LaPdAs [P-6m2] by r2SCAN meta-GGA → D_calc 7.872 g/cc, mean NN distance 2.768 Å, unit-cell edge length a 4.381 Å, c-axis lattice parameter 4.065 Å, average of the 12 shortest interatomic distances from the La site 3.245 Å
MgMnSTe [P4/mmm] by vdW-DF-cx (remark: not the ground state) → magnetic moment per atom 1.14 Bohr magnetons per atom
HCoOCl [P6_3mc], spin-parallel state by B3LYP (remark: doubtful) → calculated band gap 2.46 eV
PbGeSi3 [C2/m] by r2SCAN meta-GGA (remark: doubtful: the gap is so narrow that the bands may be crossed or inverted) → calculated band gap 0.10 eV
Cr2OSBr2 [Pmmn], at a pressure of 0.5 GPa by rVV10 → average volume per atom 20.2 Å3/atom
C4H10Cl2N6O4Zn [P2_1/c], at a pressure of 4 GPa by DD-RSH-CAM → calculated lowest direct bandgap 8.426 eV
Sb4Se3 [R-3m], (0001) in-plane biaxial strain of +3%, no out-of-plane cell relaxation by PET-OMAD-S+D3(BJ) (machine-learned potential) → E_strain 14.58 meV atom⁻¹, average in-plane normal stress (+ tensile, − compressive) 2.910 GPa
In7GaP5Sb3 [R3m], (0001) in-plane biaxial strain of +0.75% by MACE-MPA-0+D3(BJ) (machine-learned potential) → average volume per atom 28.5 Å3/atom
InNbO4 (indium orthoniobate) [P2/c] by HSE06 hybrid DFT → unit-cell edge length a 4.843 Å, lattice constant b 5.791 Å, c-axis lattice parameter 5.140 Å, D_calc 6.261 g/cc, mean NN distance 1.946 Å [measured: a = 4.836, b = 5.771, c = 5.144 Å (powder X-ray diffraction, on the paper's own axes)]
ScCd3AlO6 [R3m] by DFT-LDA → harmonic mean of the directional hole effective masses 3.394 m_0
ZrPtAu7 [Imm2] by EAM (force field) (remark: without LO-TO splitting) → highest optical phonon frequency at Γ 156 cm⁻¹
ordered HfS0.8Se1.2 [C2/m] by r2SCAN+D3(BJ) → E_form -1.69 eV per atom
Ti2Fe2RhPtAl2 [P-4m2] by HSE06 hybrid DFT → calculated band gap 0.00 eV
CrCo2PdN [P4/mmm], +2.4% [001] uniaxial strain by r2SCAN meta-GGA → reflectivity at 589 nm 52.72 %, index of refraction at 589 nm 2.846, k (589 nm) 3.047, index of refraction at 193 nm 1.466, k (193 nm) 1.801
C4Br2F6Te [C2/c], at a pressure of 6 GPa by r2SCAN+D3(BJ) → average volume per atom 14.1 Å3/atom
CoSnNi6 [P4/mmm] by MACE-MPA-0 (machine-learned potential) → Voigt–Reuss–Hill shear modulus 86.35 GPa, Young's modulus (Voigt–Reuss–Hill average) 224.6 GPa, elastic constant C11 273.4 GPa, elastic constant C12 142.6 GPa, elastic constant C13 151.8 GPa, elastic constant C33 249.3 GPa